Computed values

SnGeSi14 [P-42m], uniaxial strain ε = -3% along [100]; PET-MAD-S 1.6 (machine-learned potential); E_strain: 5.508 meV per atom; uniaxial stress σ (positive in tension): -2.752 GPa
PbGeBi2 [P3m1]; DFT (PBE); average volume per atom: 35.2 Å^3/atom
TaNb2P3 [Imm2]; PET-OMat-S (machine-learned potential); bulk elastic modulus: 190 GPa
MnFe2Ni3 [Pmmm], -1.2% isotropic strain within the (100) plane; DFT (PBEsol); unit cell dimension a: 2.470 angstrom; lattice parameter b: 3.500 angstrom; c-axis lattice parameter: 7.303 angstrom; calculated density: 9.015 g/cm3; mean NN distance: 2.431 angstrom; minimum distance from Ni to its nearest neighbors: 2.426 angstrom
spinel manganese orthotitanate [Fd-3m]; DFT (PBEsol) (remark: not the ground state); heat of formation: -2.09 eV atom⁻¹ [observed: Mn2TiO4 (phase not stated): formation enthalpy = -1753.1 kJ/mol (298 K)]
ScInGeSiO7 [P1]; hybrid DFT (HSE06); theoretical Eg (direct): 5.172 eV
Hf2ZrS6 [C2/m], -4.5% biaxial strain in the (001) plane, other dimensions held; PBE0@PBE; theoretical band gap: 1.70 eV
AlWNb [Imm2], pressurized to 16 GPa; DFT (r2SCAN); density of states within about 0.2 eV of the Fermi energy: 0.336 states/eV per atom; avg. Fermi velocity vF: 5.296 10⁵ m/s
BST50 [Amm2], uniaxial strain ε = -1.5% along [010]; DFT (PBE); maximum first-shell Ba–neighbour separation r_max: 2.947 angstrom; ⟨ε⊥⟩: 1.037 %
PIrO3 [P4mm], pressurized to 5 GPa; DFT (PBE); theoretical band gap: 0.00 eV
PtPdTe2Se2 [Pm]; DFT (PBEsol); density of states within about 0.2 eV of the Fermi energy: 0.422 states/eV per atom
manganese selenide [R-3m], pressurized to 2 GPa; BLYP; magnetic moment per atom: 0.00 Bohr magnetons per atom
Cu4GeP10 [R3m]; MACE-MPA-0 (machine-learned potential) (remark: without LO-TO splitting); highest phonon wavenumber at q = 0 (without LO–TO splitting): 395 cm^-1
NaAgClBr [R3m], +3% isotropic strain within the (0001) plane; PBE+D3; average volume per atom: 24.3 Å^3/atom
barium vanadium sulfide [P63/mmc]; DFT (PBEsol); magnetic moment per atom: 0.13 Bohr magnetons per atom
WMo2Si6 [C222]; TPSS; heat of formation: -0.48 eV atom⁻¹
Ti4PtPd3Si8 [Pm]; PET-MAD-S 1.6 (machine-learned potential); average volume per atom: 14.6 Å^3/atom
CsKFe4As4 [Cmmm]; DFT (PBE); density of states within about 0.2 eV of the Fermi energy: 0.814 states/eV per atom; spin polarisation of the electronic states near the Fermi level: -66.22 %; max. atomic spin moment ms: 0.922 μ_B
strontium zirconium selenide [P63/mmc]; PET-OMAD-S (machine-learned potential); average volume per atom: 26.3 Å^3/atom
Ir3Ni5Ge2Si6 [Pm], -2% isotropic strain within the (001) plane; PET-OMat-S (machine-learned potential); average volume per atom: 13.3 Å^3/atom
V2TaTiC4 [P2/c], +1.5% biaxial strain in the (100) plane, other dimensions held; DFT (PBE); density of states within about 0.4 eV of the Fermi energy: 0.451 states/eV per atom; avg. in-plane stress (+ = tension): 9.930 GPa
Au2Ni3Sn2 [C2/m]; DFT (PBE); minimum distance from Ni to its nearest neighbors: 2.581 angstrom; maximum first-shell Ni–neighbour separation r_max: 2.696 angstrom
SrFeNO2 [P4/mmm], pressurized to 7.5 GPa; DFT (PBEsol); magnetic moment per atom: 0.38 Bohr magnetons per atom
Sn4S2TeSe [Pm], +2.4% biaxial strain in the (001) plane, other dimensions held; optB88-vdW (remark: doubtful); me*: 0.41 m0
Ba2LaTaO6 [R-3], +1% isotropic strain within the (0001) plane; DFT (PBE); unit cell dimension a: 6.262 angstrom; c-axis lattice parameter: 14.79 angstrom; calculated density: 6.848 g/cm3; mean NN distance: 2.214 angstrom; minimum distance from O to its nearest neighbors: 2.027 angstrom; maximum first-shell O–neighbour separation r_max: 2.027 angstrom
CuGaOSe [R3m]; MACE-MPA-0 (machine-learned potential) (remark: without LO-TO splitting); highest phonon wavenumber at q = 0 (without LO–TO splitting): 301 cm^-1
GaAlO3 [R-3]; DFT (r2SCAN); theoretical band gap: 4.48 eV [observed: GaAlO3 (alloy, R-3c): band gap = 6.45 eV (film, XPS energy-loss onset)]
In2SbF [P4/nmm]; SevenNet-l3i5 (machine-learned potential); average volume per atom: 26.3 Å^3/atom
LiBe2SnGe [P4/nmm]; DFT (PBEsol) (remark: doubtful: it includes the strain energy of another functional's geometry); heat of formation: 0.05 eV atom⁻¹
alpha-molybdenum trioxide; rev-vdW-DF2; maximum first-shell Mo–neighbour separation r_max: 1.947 angstrom
face-centered cubic palladium; DFT (r2SCAN); bulk elastic modulus: 188 GPa [observed: bulk modulus = 181 GPa]
39R-silicon carbide [R3m]; DFT (PBEsol); theoretical Eg (direct): 2.844 eV [observed: SiC (3C, F-43m): smallest direct gap = 6.0 eV (298 K)]